Within TM, MgMn2Se2Te [Imm2] (remark: not the ground state) is found to have a calculated energy gap of 0.80 eV.
Within PET-OMat-S (machine-learned potential), trigonal Ga3AlN3As [P3m1, trigonal] ([1-100]–[11-20] shear strain: +2.4%) (remark: without LO-TO splitting) is found to have a highest-frequency Γ mode without LO–TO splitting of 610 cm^-1.
D0a TiCu3 (uniaxial strain ∥ [100]: -0.5%) was studied in PET-OMAD-S (machine-learned potential), where its volume per atom equals 12.4 Å3/atom.
cubic TaCo2Al [Fm-3m, cubic] was studied in hybrid DFT (HSE06), where its average DOS within approximately ±0.2 eV of the Fermi level equals 0.151 states/eV per atom, its spin polarisation in the vicinity of the Fermi level equals 82.79 % and its maximum spin magnetic moment on a single atom equals 1.373 μ_B. When it is measured, the ordered moment is 0.75 μB (for Co).
Within DFT (LDA), monoclinic SrMg4S3O2 [Cm, monoclinic] (remark: doubtful: it includes the strain energy of another functional's geometry) is found to have a ΔH_f of -2.08 eV per atom.
tetragonal Zr2CuH2 [I4/mmm, tetragonal] (at the lattice parameters of Zr2PdH2) was studied in DFT (r2SCAN), where its average DOS within approximately ±0.2 eV of the Fermi level equals 0.650 states/eV per atom, its isotropically averaged Drude plasma energy equals 4.066 eV, its bare in-plane plasma frequency ω_p,ab equals 4.156 eV, its ħω_p,c equals 3.879 eV, its direction-averaged ρλ equals 10.91 10⁻¹⁶ Ω m² and its ρλ figure of merit for basal-plane transport equals 10.10 10⁻¹⁶ Ω m².
rhombohedral YGaF6 [R-3, rhombohedral] (at the lattice parameters of InGaF6) was studied in RS-DDH+SOC, where its calculated minimum direct band gap equals 12.40 eV.
L12 Pt3Sn [Pm-3m, cubic] was studied in BEEF-vdW, where its volume per atom equals 17.0 Å3/atom. In experiments on it, the volume is 16.00 Å³/atom (diffraction).
triclinic HfZrTiTe3S3 [P1, triclinic] was studied in r²SCAN+D3(BJ), where its volume per atom equals 26.2 Å3/atom.
Within MS-PBEl, monoclinic Al2B4As5P [Cm, monoclinic] (remark: doubtful: it includes the strain energy of another functional's geometry) is found to have a ΔH_f of -0.06 eV per atom.
Within LAK, rhombohedral ordered KBa0.5Sr0.5I3 [R3, rhombohedral] is found to have a calculated minimum direct band gap of 4.525 eV.
Within DFT-PBEsol, monoclinic ordered AgGaSe0.5S0.5Te [C2, monoclinic] ((001) biaxial strain, ε = +1%) (remark: without LO-TO splitting) is found to have a highest-frequency Γ mode without LO–TO splitting of 307 cm^-1.
Within DFT-PBEsol, Ru2CuPtO8 [Immm] (-1% biaxial strain in the (100) plane) (remark: without LO-TO splitting) is found to have a highest-frequency Γ mode without LO–TO splitting of 752 cm^-1.
Within DFT (r2SCAN), orthorhombic ordered In0.8Ga0.2Sb [Imm2, orthorhombic] ((001) biaxial strain, ε = +1.2%) is found to have a lowest ω_opt(Γ) (< 0 if imaginary) of 38.75 cm^-1.
Within DFT (LDA), cubic tantalum mononitride (TaN) [Pm-3m, cubic] is found to have a calculated energy gap of 0.00 eV. In the lab, TaN (ε, hexagonal, P-62m) shows a band gap of 0 eV (a metal, no gap).
tetragonal FrNa2AsS4 [I-42m, tetragonal] (+2.25% biaxial strain parallel to (100), zero out-of-plane strain) was studied in DFT (r2SCAN), where its strain energy per atom equals 4.404 meV atom⁻¹ and its average of the two in-plane principal stresses (tension taken as positive) equals 1.012 GPa.
tetragonal RbLiWO4 [I-4, tetragonal] was studied in EV93, where its ε_∞ (isotropic average) equals 2.455, its static refractive index n(0) averaged over directions equals 1.567 and its Δn (n_e − n_o) equals 0.004.
Within PET-MAD-S 1.6 (machine-learned potential), trigonal Zr3C2 [P-3m1, trigonal] ((11-20) biaxial strain, ε = -1.5%) (remark: without LO-TO splitting) is found to have a highest-frequency Γ mode without LO–TO splitting of 574 cm^-1.
tetragonal BaPt2As [I-42d, tetragonal] (uniaxial strain ∥ [110]: -1%) was studied in HISS, where its strain energy per atom equals 0.261 meV atom⁻¹ and its applied uniaxial stress (σ > 0 for tension) equals -0.285 GPa.
Within DFT (r2SCAN), rhombohedral NaH3N3C3O3Cl [R3m, rhombohedral] is found to have a lowest ω_opt(Γ) (< 0 if imaginary) of 53.76 cm^-1, an ε_∞ (isotropic average) of 2.289, a static refractive index n(0) averaged over directions of 1.513 and a Δn (n_e − n_o) of -0.229.
monoclinic P2Se [C2/m, monoclinic] was studied in HSE06+D3(BJ), where its calculated energy gap equals 0.54 eV.
Within DFT-PBEsol, trigonal ordered Cd0.5Mg0.5Se0.25Te0.75 [P3m1, trigonal] is found to have a calculated energy gap of 1.17 eV.
monoclinic CaCdZnS3 [Cm, monoclinic] was studied in PET-OMAD-S (machine-learned potential), where its volume per atom equals 24.3 Å3/atom.
Within SOGGA, Cu5Mg [R32] is found to have a volume per atom of 12.2 Å3/atom.